DFT results

Task: estimate the DFT-r2SCAN result for LiCu2TaSe4 (P-42m).
Answer: crystal density 5.23 g/cc, signed distance to the hull of all other phases (positive above) 0 meV/atom and cohesive energy 4.22 eV per atom

Q: What does DFT-r2SCAN give for a (110)-oriented MgCu8 surface (#139)?
A: The γ_surf is 1.43 J/m2.

Q: What does r2SCAN+rVV10 give for Ag2GeTe2Se (#36)?
A: The crystal density is 5.98 g/cc, the signed distance to the hull of all other phases (positive above) is 44 meV/atom and the cohesive energy is 3.10 eV per atom.

Q: What does DFT-r2SCAN give for Ba2UO3N (Immm)?
A: The equilibrium morphology flatness is 1.139 and the weighted surface energy of the Wulff shape is 0.79 J/m2.

Q: What does DFT-r2SCAN give for PrHgTl (P-62m)?
A: The ΔE_f is -0.46 eV per atom.

Q: What does DFT-r2SCAN give for LuYO3 (#185)?
A: The self-trapping energy of the electron polaron is 0.40 eV, the separation between the self-trapped electron level and the bottom of the conduction band is 1.50 eV and the energy level below the CBM of an electron self-trapped on Lu is 1.50 eV.

Q: What does DFT-r2SCAN give for Zn2V2O7 (#227)?
A: The net spin moment is 0.00 Bohr magnetons per atom.

Q: What does HSE06+D3 give for Al(CH4ON2)(CH4PO3N2)(CH5PO3N2)2(OH)2 (#1)?
A: The net spin moment is 0.00 Bohr magnetons per atom.

Task: estimate the r2SCAN+rVV10 result for Ag2CdSiTe2Se2 (#5).
Answer: volume per atom 27.9 Å³ per atom

Q: What does a learned potential, on slabs that it relaxed and DFT didn't give for Zn3In2Se6 (#8)?
A: The average surface energy of the equilibrium crystal shape from slabs relaxed with a machine-learned potential rather than DFT is 0.63 J/m2, the area fraction of the dominant facet family in the Wulff shape (MLIP-relaxed slabs, no DFT relaxation) is 34 %, the equilibrium morphology flatness from MLFF-optimised slabs without DFT re-optimisation is 1.06, the equilibrium crystal shape (ECS) elongation from MLFF-relaxed slabs without DFT relaxation is 1.1 and the ECS sphericity from MLFF-relaxed slabs without DFT relaxation is 0.91.

Task: estimate the the RPA on a reaction (on r2SCAN's orbitals, with some energies from r2SCAN) result for TaNb2Au (#65) (reaction: uptake_O2) (remark: from its rivals).
Answer: energy released by reactive uptake of O2 in the random-phase approximation 8.45 eV per molecule

Task: estimate the DFT-r2SCAN result for orthorhombic Y2TiO5.
Answer: volume per atom 13.4 Å³ per atom

Q: What does DFT-r2SCAN give for ZnAlPS (R3m)?
A: The ΔE_f is -0.85 eV per atom.

Task: estimate the r2SCAN+rVV10 result for the (331) surface of Hf3V3N (Fd-3m).
Answer: γ_surf 2.62 J/m2

Task: estimate the DFT-HSE06 result for YAG (Y3Al5O12) (Ia-3d).
Answer: theoretical min. direct gap 6.26 eV
In experiments on Y3Al5O12 (Ia-3d), the band gap is 8.0 eV.

Task: estimate the DFT-r2SCAN result for ScNi2Si2 (#139).
Answer: ΔE_f -0.81 eV per atom

Q: What does DFT-r2SCAN give for a (001)-oriented Y4AsSe3 surface (#139)?
A: The H2 adsorption energy ΔE_ads in the molecular state from r2SCAN is -0.14 eV.

Task: estimate the the study of a defect (r2SCAN, against HSE06's band edges) result for the Be interstitial in CoSb2-type IrN2.
Answer: defect formation energy for a midgap Fermi level, minimized over the allowed atomic chemical potentials 3.80 eV and energy to form the interstitial from its elemental reservoir at a mid-gap Fermi level 1.77 eV

Q: What does DFT-r2SCAN give for SrAu3Ge (#129)?
A: The crystal density is 11.27 g/cc, the signed distance to the hull of all other phases (positive above) is -20 meV/atom, the cohesive energy is 3.74 eV per atom and the density of states at the Fermi level is 0.43 per eV per atom.

Q: What does DFT-r2SCAN give for Sr6HfO8 (#225)?
A: The depth of the hole polaron level is 1.70 eV, the self-trapping energy of the hole polaron is 0.62 eV and the depth of the self-trapped hole level on O is 1.70 eV.

Q: What does r2SCAN+rVV10 give for Ag8WSb7S8 (Cm)?
A: The crystal density is 5.71 g/cc, the signed distance to the hull of all other phases (positive above) is 284 meV/atom and the cohesive energy is 3.21 eV per atom.

Task: estimate the r2SCAN+U+rVV10 result for a (100)-oriented CaCu2O2 surface (#141) (another cut) (remark: may be polar).
Answer: γ_surf 1.16 J/m2

Q: What does DFT-HSE06 give for ZnNiGeO4 (#91)?
A: The ΔE_f is -1.68 eV per atom.

Task: estimate the DFT-r2SCAN result for a (110)-oriented ZrBi2 surface (#58).
Answer: γ_surf 0.73 J/m2

Q: What does DFT-r2SCAN give for a (111)-oriented YSnGe surface (#63)?
A: The work function φ is 3.88 eV.

Task: estimate the DFT-r2SCAN result for a (110)-oriented Ti3Co2 surface (#123).
Answer: γ_surf 2.14 J/m2

Task: estimate the r2SCAN+rVV10 result for PdIn7Se20 (#1).
Answer: volume per atom 27.9 Å³ per atom

Task: estimate the DFT (LDA) result for A15 Nb3Sn.
Answer: volume per atom 17.8 Å³ per atom
In the lab, it shows a volume of 18.42 Å³/atom (diffraction).

Task: estimate the DFT-r2SCAN result for YZrZn17 (#160).
Answer: volume per atom 15.1 Å³ per atom

Task: estimate the RPBE result for a (310)-oriented Pd16B3 surface (#15).
Answer: work function φ 4.56 eV

Task: estimate the DFT-r2SCAN result for PdAl3 (#11).
Answer: ΔE_f -0.46 eV per atom

Task: estimate the DFT-r2SCAN result for Sc7TaW12O48 (#1).
Answer: crystal density 4.60 g/cc, signed distance to the hull of all other phases (positive above) 43 meV/atom and cohesive energy 6.67 eV per atom